First-principles data

Formula & Space group & Case & Method & Remark & Result & measured \\
\hline
iron monoboride & - & thin (001)-oriented layer, ~7 Å thick & RPBE & - & work function φ 4.84 eV & - \\
scandium aluminate & C2/m & (001) facet, 5.8 Å thick & DFT (PBE) & - & ionization potential (IP) 6.50 eV & - \\
ordered In$_{0.5}$Ga$_{0.25}$Al$_{0.25}$Sb & P$\bar{4}$m2 & silicon-on-gallium substitution, 1/4 substitution & PW91 & doubtful: it includes the strain energy of another functional's geometry & substitutional energy 1.14 eV & - \\
BaSn & Cmcm & (001) surface, 9.5 Å film & DFT (PBE) & - & density of electronic states g(E) within roughly 0.2 eV on either side of the Fermi level 0.936 states/eV per atom & - \\
SnGeO4 & Cmmm & (010) surface, 13.1 Å film & DFT-LDA & doubtful: it includes the strain energy of another functional's geometry & E$_{surf}$ 1.35 J/m2 & - \\
molybdomenite (lead selenite) & - & 2D form, 3-layer & PBE+rVV10L & - & theoretical energy gap 2.84 eV & bulk PbSeO3 (P21/m): band gap = 3.17 eV \\
KSbSe$_{2}$ & P2/c & - & DFT-LDA & - & theoretical maximum gap around the Fermi energy 0.980 eV; theoretical occupied-unoccupied gap 0.980 eV & - \\
LuScSi2O7 & C2 & - & AM05 & - & theoretical maximum gap around the Fermi energy 4.791 eV; theoretical occupied-unoccupied gap 4.791 eV & - \\
LiScS$_{2}$ & R$\bar{3}$m & - & hybrid DFT (HSE06) & - & theoretical energy gap 2.55 eV & - \\
In$_{3}$P$_{2}$As & P$\bar{3}$m1 & - & DFT (PBEsol) & doubtful & density of electronic states g(E) within roughly 0.4 eV on either side of the Fermi level 0.442 states/eV per atom & - \\
ordered Zr$_{0.5}$Ti$_{0.5}$Te$_{2}$ & - & 2D form & DFT-LDA & - & density of electronic states g(E) within roughly 0.4 eV on either side of the Fermi level 0.420 states/eV per atom & - \\
Bi$_{3}$SbS$_{6}$ & Cm & - & DFT-LDA & - & theoretical energy gap 0.72 eV & - \\
Ga5AlAs6 & Cm & (010) surface, 18.3 Å film & HSE06@PBE & - & theoretical lowest direct bandgap 1.424 eV & - \\
HfSn$_{4}$S$_{10}$ & C2/m & - & MACE-MPA-0+D3(BJ) (machine-learned potential) & - & incompressibility 43 GPa & - \\
gold diantimonide & Pa$\bar{3}$ & (001) facet, 13.3 Å thick & DFT (PBEsol) & - & theoretical energy gap 0.00 eV & bulk AuSb2 (Pa-3): band gap = 0 eV (a metal, no gap) \\
4Hb-tantalum diselenide & P6$_{3}$/mmc & 2D form, 1-layer & DFT (r2SCAN) & doubtful: it includes the strain energy of another functional's geometry & E$_{f}$ -0.87 eV atom⁻¹ & - \\